WC run on trigonal MgGeN2 [P3m1] finished: formation energy = -0.44 eV per atom
PBE run on Fe3Co2 [C2/m], +1% biaxial strain in the (010) plane finished: lattice constant a = 9.074 Å, lattice constant b = 2.802 Å, lattice constant c = 6.409 Å, density = 8.180 g/cm³, mean distance to the nearest neighbour = 2.458 Å, shortest distance from Co to its first shell of neighbours = 2.457 Å
SevenNet-l3i5 (machine-learned potential) run on orthorhombic MgCd2Te3 [Imm2] finished: volume = 35.7 Å³ per atom
CHGNet 0.3.0 (machine-learned potential) run on cubic Ca3In [Fm-3m], ε_biax = +1.5% in the (111) plane finished: energy relative to the unstrained cell = 2.054 meV/atom, mean in-plane stress, positive in tension = 0.617 GPa
HSE06@PBE run on tetragonal Li2ClF [P4/mmm] finished: computed smallest direct gap = 7.922 eV
r2SCAN run on orthorhombic GeZr3O8 [Pmmm] finished: volume = 10.5 Å³ per atom; vs experiment: GeZr3O8 (I-42m): volume 10.91 Å³/atom (diffraction)
PBEsol run on Sc2O2S [P63/mmc], +1.5% uniaxial strain along [1-100] (remark: without LO-TO splitting) finished: highest zone-center phonon = 609 cm⁻¹
SevenNet-0 (machine-learned potential) run on monoclinic RuCo2Cu [C2/m], +1.2% [010] uniaxial strain (remark: not the ground state) finished: volume = 12.0 Å³ per atom
HSE06@PBE run on monoclinic W4SSe7 [Pm] finished: computed smallest direct gap = 1.521 eV
PBE run on hexagonal Mg2ZnO3 [P-6m2], -1.2% [1-100] uniaxial strain finished: lattice constant a = 3.488 Å, lattice constant c = 12.94 Å, density = 3.909 g/cm³, mean distance to the nearest neighbour = 2.023 Å, shortest distance from Mg to its first shell of neighbours = 2.022 Å, longest distance from Mg to its first shell of neighbours = 2.172 Å
GW (G0W0 from PBE) run on cubic SiGe3C4 [P-43m], ε_biax = +3% in the (111) plane finished: computed band gap = 2.17 eV
PBEsol run on WMoSe4, atomically thin sheet (remark: without LO-TO splitting) finished: highest zone-center phonon = 343 cm⁻¹
PBE run on Ba4BiSb [Cmcm] finished: density = 5.355 g/cm³, mean distance to the nearest neighbour = 3.607 Å, lattice constant a = 7.547 Å, lattice constant b = 19.16 Å, lattice constant c = 7.549 Å
PBEsol run on tetragonal Fe5Pt3Ni2 [P4/mmm], pressurized to 2.5 GPa finished: lattice constant a = 2.617 Å, lattice constant c = 17.93 Å, density = 13.28 g/cm³, mean distance to the nearest neighbour = 2.532 Å, shortest distance from Fe to its first shell of neighbours = 2.475 Å, longest distance from Fe to its first shell of neighbours = 2.647 Å
PET-OMat-S (machine-learned potential) run on SnPb2Ge3 [I-4m2] finished: elastic constant C44 = 29.06 GPa
PBEsol run on orthorhombic CoPt2Ni [Cmmm], ε_biax = +0.75% in the (100) plane (remark: not the ground state) finished: density of states within about 0.4 eV of the Fermi level = 1.563 states/eV per atom, largest spin moment on one atom = 1.842 μB, energy relative to the unstrained cell = 1.899 meV/atom, mean in-plane stress, positive in tension = 3.221 GPa